Simulation summary

Formula	Symmetry	Case	lab value	Functional	Computed band-gap energy [eV]
calcium nitride hydride	P3̄m1, #164	-	-	B3PW91	3.05
MoSbBi	I4/mmm	at 2 GPa	-	DFT-LDA	0.00
Ga₆BAs₇	R3m, #160	in the Al₆BAs₇ lattice	-	revPBE0	1.24
Ca₂TeF₂	I4/mmm, #139	in the Sr₂TeF₂ lattice	-	HSE06 hybrid DFT	2.19
Cd₄ZnSeTe₄	I4̄m2, #119	-	-	DFT-LDA	0.66
Al2PAs	P3m1	+2.4% biaxial strain in the (0001) plane, other dimensions held	-	HSE06 hybrid DFT	2.39
Tl₂ICl	Amm2, #38	-	-	LDA (VWN)	1.46
Ta₂PtPd intermetallic	Cmmm, #65	+1% isotropic strain within the (001) plane	-	BEEF-vdW	0.00
Sr₂CaCu intermetallic	P4mm, #99	-	-	DFT (PBEsol)	0.00
Sn₃GeSe₄	Pm, #6	-2.25% uniaxial strain parallel to [010]	-	HSE06 hybrid DFT	0.79
SnSiO₄	I4₁/a, #88	-	-	DFT (PBEsol)	2.04
AgCuCdSiTe4	I-4	-	-	HSE06 hybrid DFT	1.16
CaRh2O6	P-31m	-	-	r2SCAN+SOC	0.00
CuAu-I-type platinum manganese	-	-	band gap = 0 eV (metallic, no gap)	rMS-RPBEl	0.00
Mg4ZnS2TeSe2	Cm	-	-	HSE06 hybrid DFT	2.60
Ca₂PdZn₃ intermetallic	R3̄m, #166	-	-	HSEsol+SOC	0.00